Simulation summary

When SnZnNaSb in P212121 is calculated with r2SCANh, the calculated band gap is 0.7 eV. When BiLiO2 in C2/c is calculated with r2SCANh, the calculated band gap is 2.5 eV. We ran HSE06 on neodymium oxyhydride in F-43m (remark: 4f levels left out) and found that its calculated band gap is 4.6 eV. We ran HSE06 on InSbS in C2/m and found that its calculated band gap is 1.4 eV. We ran HSE06+D3 on MgCu2Te2 in P-3m1 and found that its calculated band gap is 1.1 eV. When ordered In0.5Al0.5Sb in I-42d is calculated with HSE06, the calculated band gap is 1.3 eV. When Th2BiLa2O3NTe in Pmm2 is calculated with HSE06 (remark: without spin-orbit coupling), the calculated band gap is 0.6 eV. We ran HSE06+D3 on InTe in P63/mmc and found that its calculated band gap is 0.8 eV. In experiments on InTe (P63/mmc), the band gap is 2.1 eV (film, 1 layer, scanning tunnelling spectroscopy). When lithium indium oxide in R-3m is calculated with HSE06, the calculated band gap is 4.0 eV. In the lab, LiInO2 (I41/amd) shows an optical gap of 4.0 eV (from a Tauc plot, at an unstated temperature, by diffuse reflectance, on a powder). We ran DD-RSH-CAM with spin-orbit coupling on Al2Ga2InSb5 in C2 and found that its calculated band gap is 1.2 eV. We ran r²SCAN on Ni6CoMn in Fm-3m and found that its calculated band gap is 0.0 eV. We ran PBEsol on ReRuSi2 in Fm-3m and found that its calculated band gap is 0.0 eV. We ran HSE06 on silver cyanate in P21/m and found that its calculated band gap is 4.4 eV. When Ce2Rb2S5 in Cmce is calculated with r2SCAN+rVV10, the calculated band gap is 0.7 eV. When HgCd2S3 in I-4m2 is calculated with HSE06, the calculated band gap is 1.5 eV. We ran HSE06 on CsCl-type lanthanum phosphide and found that its calculated band gap is 0.0 eV. When LiAl3O6H2 in R3m is calculated with HSE06, the calculated band gap is 7.8 eV. We ran r²SCAN on Ru3ZrSc2 in P-3m1 and found that its calculated band gap is 0.0 eV. We ran HSE06 on RbGeSbO5 in Pna21 and found that its calculated band gap is 4.3 eV. When Ca5Li2Si4S8 in P-3m1 is calculated with HSE06, the calculated band gap is 1.6 eV. We ran HSE06 on Y2CS in P63/mmc and found that its calculated band gap is 0.7 eV. We ran DD-RSH-CAM with spin-orbit coupling on Al2CuNaTe4 in C2 and found that its calculated band gap is 2.6 eV. When Al6Au5HgMg11LiO24 in P-1 is calculated with HSE06, the calculated band gap is 2.1 eV. We ran HSE06 on PdMgO3 in C2/m and found that its calculated band gap is 3.0 eV.